rutile magnesium fluoride (P4₂/mnm, no. 136), -1.6% biaxial strain in the (001) plane / HSE06@PBE / computed smallest direct gap: 9.216 eV; vs measured: unstrained MgF2 (P42/mnm): band gap = 12.0 eV
NaH₂OCl (Cmcm, no. 63), at 4.5 GPa / DFT-LDA / computed smallest direct gap: 5.348 eV
Zn2Cd4SeTe5 (Pmm2), +2.4% biaxial strain in the (010) plane, other dimensions held / r²SCAN+D3(BJ) / computed smallest direct gap: 0.903 eV
ordered Mg₀.₅Zn₀.₅O (P4/mmm, no. 123), +1.5% biaxial strain in the (001) plane / HSE06@PBE / computed smallest direct gap: 4.377 eV; vs measured: Mg0.5Zn0.5O (alloy, P63mc): band gap = 4.5 eV (film)
Al₆P₅As (C222, no. 21) / r²SCAN / computed smallest direct gap: 1.870 eV
AsPN2Cl4 (Cm) / HSE / computed smallest direct gap: 4.207 eV
Ag₂ZnC₄N₄S₄ (C2/c, no. 15) / GGA-PBE / computed smallest direct gap: 3.163 eV
K₂BaSi₄ (Ima2, no. 46), -0.75% biaxial strain in the (001) plane / GGA-PBE / computed smallest direct gap: 1.332 eV
Ba₂SrTi₃O₉ (Cmmm, no. 65) / LAK / computed smallest direct gap: 2.554 eV
ε-indium monoselenide (P6̄m2, no. 187) / GW (G₀W₀@PBE) / computed smallest direct gap: 0.879 eV; vs measured: band gap = 1.31 eV (4 K, near-band-edge photoluminescence peak)
As2Sb2S3Te2Se, sheet / AM05 / computed smallest direct gap: 0.853 eV
LiHTa2O6 (R3), at 20 GPa / PBE0@PBE / computed smallest direct gap: 6.266 eV